{"compound": "TaNb2MoC4", "space_group": "P-1", "system": "C2/m order", "method": "PBEsol", "theoretical band gap Eg [eV]": 0.00}
{"compound": "SrGaTaO5", "space_group": "C2/c", "system": "+0.75% uniaxial deformation along [010]", "method": "HSE06", "theoretical min. direct gap [eV]": 5.263, "total energy per atom referenced to zero strain [meV per atom]": 0.397, "uniaxial tensile stress (negative in compression) [GPa]": 1.597}
{"compound": "SrCoSn2Ge", "space_group": "I4mm", "method": "PBEsol", "average volume per atom [Å^3/atom]": 21.9}
{"compound": "A-type lanthanum oxide", "method": "PBEsol", "average volume per atom [Å^3/atom]": 15.9, "measured": "La2O3 (Ia-3): volume 18.62 Å³/atom (diffraction)"}
{"compound": "ZrNb2SiC4", "space_group": "P3m1", "method": "MS-PBEl", "average volume per atom [Å^3/atom]": 13.8}
{"compound": "BaRuPtO6", "space_group": "P-31m", "method": "SevenNet-l3i5 (machine-learned potential)", "enthalpy of formation [eV/atom]": -1.25}
{"compound": "Ti5Rh", "space_group": "C2/m", "method": "r2SCAN", "average volume per atom [Å^3/atom]": 16.2}
{"compound": "Sr2CdGeN", "space_group": "P2_1/m", "method": "PBEsol", "enthalpy of formation [eV/atom]": -0.49}
{"compound": "Tl2O (thallium(I) oxide)", "space_group": "R-3m", "method": "SCAN", "remark": "doubtful: it includes the strain energy of another functional's geometry", "enthalpy of formation [eV/atom]": -0.66, "measured": "formation enthalpy -178.7 kJ/mol, or -0.6174 eV/atom (298 K)"}
{"compound": "Mg3Hg4Se7", "space_group": "R3m", "system": "R3m configuration, 43% heteroatomic pairs", "method": "HSE06", "volumetric mass density [g/cm³]": 6.025, "avg. NN distance rNN [Å]": 2.616, "lattice parameter a [Å]": 4.314, "lattice parameter c [Å]": 73.28}
{"compound": "Zr2TiPtS8", "space_group": "P2/m", "method": "GLLB-SC", "theoretical band gap Eg [eV]": 1.13}
{"compound": "YbCl2 (ytterbium(II) chloride)", "space_group": "P-3m1", "method": "HSE06+D3", "remark": "doubtful: two programs disagree under rVV10; 4f levels left out", "theoretical min. direct gap [eV]": 6.895, "hole conductivity effective mass (directional harmonic mean) [m₀]": 1.474}
{"compound": "CClN", "space_group": "Pmmn", "system": "at the lattice parameters of CBrN", "method": "r2SCANh", "theoretical band gap Eg [eV]": 7.24}
{"compound": "WAl8", "space_group": "I4/mmm", "method": "PBEsol", "average volume per atom [Å^3/atom]": 15.7}
{"compound": "Li2RaTiSe4", "space_group": "I-42m", "method": "PET-MAD-S 1.6 (machine-learned potential)", "enthalpy of formation [eV/atom]": -1.56}
{"compound": "KLiSn4Br10", "space_group": "I422", "system": "on the lattice of KLiSn4I10", "method": "r2SCAN", "avg. NN distance rNN [Å]": 2.866, "mean radius of the first coordination shell around the bromine site [Å]": 3.025}